ordered Mg0.5Hg0.5S [R3m, rhombohedral], at 2 gigapascals | PBEsol0 | calculated lowest direct band-gap energy E_dir: 2.357 eV
greenockite (CdS), -2% [11-20] uniaxial strain | LDA | calculated lowest direct band-gap energy E_dir: 0.790 eV; vs measured: unstrained CdS (P63mc): band gap = 2.5 eV
C54 Al2Ru, +0.5% biaxial strain parallel to (100) | HSEsol | calculated lowest direct band-gap energy E_dir: 1.754 eV | E_strained − E_unstrained: 0.837 meV atom⁻¹ | mean in-plane stress (negative in compression): 2.175 GPa
Al5As2Sb3 [R3m], on the lattice of Ga5As2Sb3 | HSE | calculated lowest direct band-gap energy E_dir: 1.132 eV
Zn4RhSc [F-43m, cubic], -1.2% [001] uniaxial strain | HSE | calculated lowest direct band-gap energy E_dir: 0.877 eV
ordered Ba2Si0.5Ge0.5O4 [Pmn2_1, orthorhombic], at 8 gigapascals | HSE | calculated lowest direct band-gap energy E_dir: 6.676 eV
HgN2 [C2/m, monoclinic] | HSE | calculated lowest direct band-gap energy E_dir: 1.382 eV
BeZnS2 [P-4m2], -3% biaxial strain in the (001) plane | r²SCAN | calculated lowest direct band-gap energy E_dir: 3.740 eV